We ran AM05 on MoHf2SiC4 (space group P3m1) (uniaxially strained by +1.5% along [1-100]) (remark: doubtful: the cells may differ in a second way, such as a distortion that only some of them made, so their differences needn't come from the stated change) and found that its elastic strain energy is 1.481 meV/atom. When TlYSe2 (space group P63/mmc) is calculated with r2SCAN meta-GGA, the enthalpy of formation is -1.62 eV atom⁻¹. We ran HSE06 hybrid DFT on SnHgPb2Se4 (space group P2/m) and found that its average volume per atom is 27.3 Å^3/atom. We ran r2SCAN meta-GGA on Rb2K2SeS (space group Pmn21) (+0.5% biaxial strain in the (010) plane) and found that its elastic strain energy is 0.199 meV/atom and its average in-plane stress (σ_xx + σ_yy)/2 (tensile > 0) is 0.186 GPa. When YZr2Al (space group P4/mmm) (on the lattice of ScZr2Al) is calculated with DFT (PBEsol), the wavenumber of the lowest-lying optical phonon at the Brillouin zone centre (negative if imaginary) is 161.4 cm^-1. We ran PET-OMat-S (machine-learned potential) on Zr4PdHg (space group P4/mmm) and found that its c44 is 59.09 GPa, its VRH Poisson's ratio is 0.336, its longitudinal acoustic velocity (polycrystalline average) is 4.192 km/s, its polycrystalline shear wave velocity is 2.082 km/s and its elastic Debye temperature θ_D is 250.3 K. When BaRh2Cu (space group R-3m) is calculated with DFT (PBEsol), the bulk modulus B is 83 GPa. When Cu2Pt3Mo (space group P4/mmm) is calculated with PET-MAD-S 1.6 (machine-learned potential), the bulk modulus B is 200 GPa. We ran SG4 on ordered CdSn0.5Si0.5Bi2 (space group I-42m) and found that its enthalpy of formation is 0.25 eV atom⁻¹. When Pb3Ge2S3Se2 (space group R3m) is calculated with r2SCAN meta-GGA, the average electron effective mass is 0.23 m₀. We ran HLE16 on SnSc2SiO7 (space group Cm) (remark: doubtful) and found that its hole eff. mass (directional harmonic avg.) is 4.367 m₀. When Pt3Te5Se (space group R3) is calculated with r2SCAN+SOC (remark: doubtful: it includes the strain energy of another functional's geometry), the enthalpy of formation is -0.39 eV atom⁻¹. We ran HSE06 hybrid DFT on In2NiCo (space group P4/mmm) (remark: doubtful: the cell isn't fully relaxed) and found that its average volume per atom is 15.8 Å^3/atom. We ran GAM on ScPtCoIn (space group F-43m) and found that its wavenumber of the lowest-lying optical phonon at the Brillouin zone centre (negative if imaginary) is 139.5 cm^-1. When PdTlCsS2 (space group Cm) is calculated with HSE06 hybrid DFT, the density ρ is 5.928 g cm⁻³, the mean NN distance is 2.722 Å and the mean separation ⟨d⟩ between thallium and its 17 closest neighbors is 3.882 Å. When La2InGe3Al4 (space group Amm2) is calculated with DFT (PBEsol), the average volume per atom is 21.0 Å^3/atom. When Ga2B3As3Sb2 (space group Imm2) is calculated with r2SCAN meta-GGA, the density of states within about 0.2 eV of the Fermi energy is 0.042 states/eV per atom. We ran DFT (PBEsol) on Hg2MgS3 (space group Cc) (uniaxially strained by +3.6% along [010]) and found that its wavenumber of the lowest-lying optical phonon at the Brillouin zone centre (negative if imaginary) is 23.44 cm^-1. We ran r2SCAN meta-GGA on α-quartz GeO2 (space group P3121) (+6.75% shear strain between [1-100] and [11-20]) and found that its wavenumber of the lowest-lying optical phonon at the Brillouin zone centre (negative if imaginary) is 117.4 cm^-1, its average electronic part of the relative permittivity is 2.957 and its directionally averaged long-wavelength refractive index is 1.720. Experiment gives unstrained GeO2 (P42/mnm) an electronic permittivity of 4.4 (along c). Experiment gives unstrained GeO2 (quartz, P3121) a refractive index of 1.735. We ran DFT (PBEsol) on GaZnAgTi (space group P4mm) and found that its density of states within about 0.2 eV of the Fermi energy is 0.435 states/eV per atom, its Fermi velocity averaged over the Fermi surface is 4.600 10⁵ m/s, its G_H is 47.57 GPa, its polycrystalline Young's modulus (Hill) is 126.0 GPa, its c11 is 183.0 GPa and its c12 is 73.91 GPa. We ran DFT (PBEsol) on Ba2CaB2O6 (space group R-3m) and found that its bulk modulus B is 88 GPa. When 4H-Ag (space group P63/mmc) (+2% biaxial strain in the (0001) plane) is calculated with GFN1-xTB (tight binding) (remark: without LO-TO splitting), the highest optical phonon frequency at Γ is 173 cm^-1. We ran HSE06 hybrid DFT on TiBaP2 (space group R-3m) and found that its wavenumber of the lowest-lying optical phonon at the Brillouin zone centre (negative if imaginary) is 109.7 cm^-1. We ran MACE-MPA-0 (machine-learned potential) on Cu2Sc (space group P6/mmm) and found that its average volume per atom is 16.0 Å^3/atom. When CaYSn2 (space group Amm2) is calculated with WC, the density of states within about 0.2 eV of the Fermi energy is 0.640 states/eV per atom and the Fermi velocity averaged over the Fermi surface is 3.798 10⁵ m/s. We ran MACE-MPA-0+D3(BJ) (machine-learned potential) on Pb3Zn2BaS6 (space group C2/m) (remark: without LO-TO splitting) and found that its highest optical phonon frequency at Γ is 301 cm^-1. We ran MS1 on BiZr3 (space group P63/mmc) and found that its average volume per atom is 22.8 Å^3/atom. When Cu3Ti3SiGe2 (space group P-62m) (using the Sc3Cu3SiGe2 cell parameters) is calculated with DFT (PBEsol), the theoretical band gap is 0.00 eV. We ran PET-MAD-S 1.6 (machine-learned potential) on ordered Mg0.2Hg0.4Zn0.4Te (space group R3m) (remark: without LO-TO splitting) and found that its highest optical phonon frequency at Γ is 281 cm^-1. We ran PBEsol+D3 on HgCs2SiSe4 (space group I-42m) and found that its enthalpy of formation is -0.81 eV atom⁻¹. We ran PET-OMat-S (machine-learned potential) on AuPd3 (space group I4/mmm) (-2.25% equibiaxial strain in (100), other strain components zero) and found that its wavenumber of the lowest-lying optical phonon at the Brillouin zone centre (negative if imaginary) is 128.7 cm^-1. When Al4ZrSc (space group F-43m) is calculated with HSE06 hybrid DFT, the density of states within about 0.2 eV of the Fermi energy is 0.297 states/eV per atom.